1. CdBiO2Cl [Cmcm]: PBEsol crystallographic density Dx 7.246 g/cm3, ⟨dNN⟩ 2.432 Å, lattice constant a 5.635 Å, lattice constant b 11.53 Å, length of lattice vector c 5.487 Å, mean Cd-site bond distance (CN = 4) 2.234 Å
2. ScBN2 [P3m1]: PET-OMAD-S (machine-learned potential) single-crystal elastic constant C11 -777.8 GPa, single-crystal elastic constant C12 1078 GPa, single-crystal elastic constant C13 147.1 GPa, single-crystal elastic constant C33 365.3 GPa, single-crystal elastic constant C44 -419.3 GPa
3. Y3GeN3O2 [Fmm2]: PBEsol calculated minimum direct band gap 2.422 eV
4. trirutile-type NiTa2O6, spins ferromagnetic: LDA (remark: doubtful) calculated VBM–CBM gap 0.4 eV
5. tetragonal La2CoO4 [I4/mmm], spins ferromagnetic: PBE (remark: doubtful: the average over energy may be far from the value at the Fermi level itself, and can even change the other way) electronic density of states near the Fermi level (within about 0.4 eV) 0.316 states/eV per atom
6. alpha-Rh2O3, +1.5% biaxial strain in the (10-10) plane: HSE06@PBE calculated minimum direct band gap 2.156 eV [experimental value: unstrained Rh2O3 (III, Pbca): band gap 1.2 eV]
7. zinc-blende GaN, -2.4% biaxial strain in the (110) plane: PBE total energy per atom referenced to zero strain 16.38 meV per atom, average in-plane normal stress (+ tensile, − compressive) -9.393 GPa
8. In2CS [R3m]: PBE softest optical mode frequency at q = 0 (negative if unstable) 66.92 cm⁻¹
9. W2SbP2 [P63/mmc]: rev-vdW-DF2 crystallographic density Dx 10.89 g/cm3, ⟨dNN⟩ 2.517 Å, lattice constant a 3.201 Å, length of lattice vector c 18.96 Å, mean W-site bond distance (CN = 3) 2.442 Å
10. CdZn3S3Se [P3m1], on the lattice of MgZn3S3Se: PBEsol ⟨dNN⟩ 2.334 Å, mean Cd-site bond distance (CN = 4) 2.489 Å
11. intermetallic ReRu9 [P-6m2], -0.5% biaxial strain in the (0001) plane: LDA volume 13 A^3/atom
12. ZrSeTe, sheet: PBE work function Φ 4.9 eV
13. In2AlAs2Sb [P3m1]: PET-MAD-S 1.6 (machine-learned potential) formation energy from the elements -0.3 eV per atom
14. lead titanium tin oxide PbTi2SnO6 [P4/mmm], at 3 GPa: PBE harmonic mean of the directional hole effective masses 0.402 mₑ
15. zinc-blende InSb [F-43m], at 4 GPa: r2SCAN volume 33 A^3/atom [experimental value: InSb (F-43m) at ambient pressure: volume 33.98 Å³/atom (diffraction)]
16. BaAlBO3F2 [P-62c]: HSE06@PBE calculated VBM–CBM gap 8.4 eV [experimental value: optical gap 7.52 eV (UV absorption edge)]